| Crystal | Symmetry | Method | Result | lab value |
|---|---|---|---|---|
| CuHf2S4 | Fd-3m | PBEsol, quasi-harmonic to first order | PBEsol coefficient of linear thermal expansion (CLTE) at 300 K, averaged over the three axes 7.8 ppm/K; linear thermal expansivity α averaged from 300 K to 1000 K using the PBEsol functional 8.6 ppm/K; average Grüneisen parameter at 300 K (PBEsol) 1.21; isochoric thermal pressure coefficient at 300 K calculated with the PBEsol functional 2.39 MPa/K | - |
| Li2AgFeF6 | R3 | r²SCAN+U, at 0 K, by one route | spontaneous polarization 36.9 μC/cm² | - |
| CsCdScSe3 | Cmcm | r²SCAN, of the electrons alone, at long wavelengths | birefringence magnitude 0.458; refraction index 2.394 | - |
| Ni3Ti-type HfPt3 | - | r2SCAN meta-GGA | average volume per atom 16 Å^3/atom | volume 15.83 Å³/atom (diffraction) |